Simulation summary

At the HSE06 hybrid DFT level, CuBS2 in I-42d (temperature: 300) shows a lattice thermal conductivity along the c axis at 300 K (BTE, HSE06) of 11.96 W m-1 K-1.
According to r2SCAN meta-GGA, TlCu3S2 in P21/c has a total magnetic moment per atom of 0.00 Bohr magnetons per atom.
According to r2SCAN meta-GGA, wurtzite BeTe in P63mc has a formation enthalpy of -0.46 eV/atom.
At the DD-r2SCANH with spin-orbit coupling level, Ge2Te3 in C2 shows a theoretical E_gap of 1.22 eV.
At the r2SCAN meta-GGA level, Cu10Si3 in P-43m shows an incompressibility of 160 GPa.
According to r2SCAN meta-GGA, ScPt2Ga4 in P63/mmc has a formation enthalpy of -0.77 eV/atom.
According to PBEsol, from the optical spectrum, LaNiO3 in R-3c (wavelength: 555, thickness: 200) has a ħω_p (Drude) of 3.63 eV.
At the r2SCAN, of the electrons alone, at long wavelengths level, Zn2SiO4 in Pc shows a Δn of 0.016 and a refractive index of 1.736. Experiment gives Zn2SiO4 (willemite, R-3) a size of the birefringence of 0.03 (at 589 nm) and a refractive index of 1.691 (at 589 nm).
According to phonons alone in r2SCAN, at 300 K, Sc5Ti3N8 in R-3m has an electron MFP at 300 K (r²SCAN, incl. SOC correction if any) of 8.0 nm and an electron-phonon resistivity ρe-ph at T = 300 K of 15.90 micro-ohm cm.
At the r2SCAN meta-GGA level, Sr2CdO3 in P-3m1 shows a total magnetic moment per atom of 0.00 Bohr magnetons per atom.
According to r2SCAN meta-GGA, Cs6K4Pd3Pt2C10 in C2/m has a G-modulus of 15 GPa and an E-modulus of 40 GPa.
At the r2SCAN meta-GGA level, BiScO3 (10-10) in R3c shows a surface energy σ of 1.02 J m-2.
According to r2SCAN meta-GGA, the (11-22) surface of Sr(N3)F in P-6m2 has a surface energy σ of 0.36 J m-2.
According to r2SCAN meta-GGA, GdAuO3 in Pbcm has a ρ of 9.70 g/cm³, an energy relative to competing phases of -40 meV/atom and an atomisation energy per atom of 5.23 eV/atom.
According to phonons alone in r2SCAN, at 300 K, Nb2Ge in Fddd has an electron MFP at 300 K from r²SCAN of 2.2 nm.
According to HSE06 hybrid DFT, Mg5Si2N6 in C222 has an average volume per atom of 10.4 Å3/atom.
At the r2SCAN+rVV10 level, BaIn2P2 in R-3m shows an average volume per atom of 27.8 Å3/atom. Measurements on BaIn2P2 (P21/m) find a volume of 26.92 Å³/atom (90 K, diffraction).
According to Boltzmann equation in r2SCAN, with Pb's mass set to 40, PbWO4-III (temperature: 300, mass of: Pb, mass: 40.0) has a r2SCAN Boltzmann-transport lattice thermal conductivity κ_lat at 300 K, averaged over x, y and z, with the mass of one element artificially changed of 1.02 W m-1 K-1, a largest principal value of the r2SCAN BTE lattice thermal conductivity tensor at 300 K with the mass of one element artificially altered of 1.21 W m-1 K-1, a κ_lat along the lowest-conductivity axis (T = 300 K, BTE, r²SCAN, mass of one atomic species changed) of 0.82 W m-1 K-1, a ratio of maximum to minimum directional lattice thermal conductivity at 300 K from the Boltzmann transport equation with r2SCAN and an altered atomic mass for one element of 1.48, a mean phonon thermal conductivity of the isotopically pure crystal at 300 K from the Boltzmann transport equation in r2SCAN, with the mass of one element altered of 1.02 W m-1 K-1 and a r²SCAN BTE mode-averaged phonon linewidth normalized by frequency at 300 K with mass substitution on one element of 6.26 %.
At the r2SCAN+rVV10 level, Li6SrBi2Te in R3m (temperature: 300) shows a r2SCAN-BTE phonon thermal conductivity at 300 K, maximised over all directions of 1.79 W m-1 K-1, a mean κ_lat at 300 K with no phonon–isotope scattering (r2SCAN phonon BTE) of 1.62 W m-1 K-1, a relative weight of four-phonon processes in the scattering of heat-conducting phonons at 300 K (r2SCAN Boltzmann transport) of 23.2 %, a phonon mean free path at which the normalized cumulative κL reaches 0.5 (BTE with r2SCAN, T = 300 K) of 22.5 nm, a BTE-calculated LTC along the a axis at 300 K using r2SCAN of 1.79 W m-1 K-1 and a lattice contribution to the thermal conductivity along b at 300 K (Boltzmann transport, r2SCAN meta-GGA) of 1.79 W m-1 K-1.
At the r2SCAN+rVV10 level, In2ZrSe3 (10-1) in P21/m shows a valence band maximum below the vacuum level of 4.75 eV.
At the r2SCAN meta-GGA level, ScTi3N3 in Cm shows a formation enthalpy of -1.77 eV/atom.
According to a fit to the RPA's screening (on r2SCAN's bands), Ba3Zn7O10 in Cmc21 has an inverse screening radius of 1.37 Å⁻¹.
According to r2SCAN+U, Li3UF6 in Cmcm (remark: the magnetic order is undecided) has a maximum on-site magnetic moment of 2.56 Bohr magnetons, a spontaneous magnetization of 0.33 T and an energy gain of the FM state over the most stable alternative spin configuration of 0.0 meV per magnetic atom.
At the r2SCAN meta-GGA level, YAg3 in Pmmn shows a ρ of 8.53 g/cm³, an energy relative to competing phases of 12 meV/atom, an atomisation energy per atom of 3.43 eV/atom and a density of states at the Fermi level of 0.41 per eV per atom.